Simulation summary

We ran DFT (PBEsol) on RhNiAl$_{2}$ (space group C2/m, monoclinic) and found that its density is 6.869 g/cm³, its mean distance to the nearest neighbour is 2.502 Å, its lattice constant a is 8.002 Å, its lattice constant b is 2.835 Å, its lattice constant c is 4.715 Å and its β of the conventional cell is 103.0 °.

We ran DFT (PBEsol) on ordered In$_{0.625}$Sc$_{0.375}$N (space group P$\bar{4}$2m, tetragonal) and found that its density is 5.678 g/cm³, its mean distance to the nearest neighbour is 2.114 Å, its lattice constant a is 4.952 Å and its lattice constant c is 9.793 Å.

We ran DFT (PBE) on NaScHf2O6 (space group I-42m) and found that its density is 6.899 g/cm³, its mean distance to the nearest neighbour is 2.143 Å, its lattice constant a is 5.527 Å, its lattice constant c is 8.209 Å and its mean distance from the Hf site to its 6 nearest neighbours is 2.074 Å.

We ran DFT (PBEsol) on AlSb (space group F-43m) (-0.8% biaxial strain in the (001) plane) and found that its density is 4.262 g/cm³, its mean distance to the nearest neighbour is 2.660 Å, its shortest distance from Al to its first shell of neighbours is 2.660 Å, its longest distance from Al to its first shell of neighbours is 2.660 Å and its strain normal to the (001) plane is 0.796 %. In experiments on unstrained AlSb (cubic, F-43m), the density is 4.26 g/cm³ (298 K).

When Ni$_{3}$In (space group Pm$\bar{3}$m, cubic) is calculated with DFT (PBE), the density is 9.201 g/cm³, the mean distance to the nearest neighbour is 2.648 Å, the lattice constant a is 3.744 Å and the mean distance from the Ni site to its 12 nearest neighbours is 2.648 Å. Measurements on it find a = 3.75 Å (powder).

We ran DFT (PBE) on lithium indate (space group P$\bar{6}$m2, hexagonal) (external pressure of 4 GPa) and found that its density is 5.181 g/cm³, its mean distance to the nearest neighbour is 2.099 Å and its mean distance from the Li site to its 4 nearest neighbours is 2.112 Å.

We ran rev-vdW-DF2 on NbMo$_{3}$Te$_{8}$ (space group P$\bar{6}$m2, hexagonal) and found that its density is 7.564 g/cm³, its mean distance to the nearest neighbour is 2.750 Å, its lattice constant a is 3.567 Å and its mean distance from the Nb site to its 6 nearest neighbours is 2.789 Å.

We ran DFT (PBEsol) on CdZnGeO4 (space group Imma) and found that its density is 6.510 g/cm³, its mean distance to the nearest neighbour is 1.900 Å, its lattice constant a is 6.025 Å, its lattice constant b is 6.218 Å, its lattice constant c is 8.563 Å and its mean distance from the Ge site to its 4 nearest neighbours is 1.794 Å.

We ran DFT (PBEsol) on ZrVN$_{2}$ (space group P4/mmm, tetragonal) and found that its density is 6.816 g/cm³, its mean distance to the nearest neighbour is 2.180 Å, its lattice constant a is 3.083 Å, its lattice constant c is 4.363 Å and its mean distance from the V site to its 6 nearest neighbours is 2.180 Å.

When PtPdSi$_{2}$ (space group Cc, monoclinic) is calculated with DFT (PBE), the density is 9.770 g/cm³, the mean distance to the nearest neighbour is 2.449 Å, the lattice constant a is 7.106 Å, the lattice constant b is 11.27 Å, the lattice constant c is 7.032 Å and the β of the conventional cell is 120.3 °.